PBEsol predicts that wurtzite BeO (P63mc, No. 186) (remark: of the electrons alone, at long wavelengths) has a refraction index of 1.77 and a birefringence δ of 0.0188. Experimentally, it has a refractive index of 1.72 (hexagonal, at 589 nm) and a size of the birefringence of 0.015 (bromellite, at 589 nm). SCAN gives AlB2-type ZrB2 an isotropic modulus of rigidity of 238 GPa, a Young's modulus of a randomly oriented polycrystal of 539 GPa, an aggregate Poisson's ratio of 0.131, an elastic constant C11 of 581 GPa, an elastic constant C12 of 57.1 GPa and an elastic constant C13 of 121 GPa. As measured, it has a shear modulus of 220 GPa (ceramic, >95% dense), a Young's modulus of 490 GPa (ceramic, >95% dense), a Poisson's ratio of 0.144 (AlB2 type), a C11 of 568 GPa (hexagonal), a C12 of 57 GPa (hexagonal) and a C13 of 120.5 GPa (single crystal, 300 K).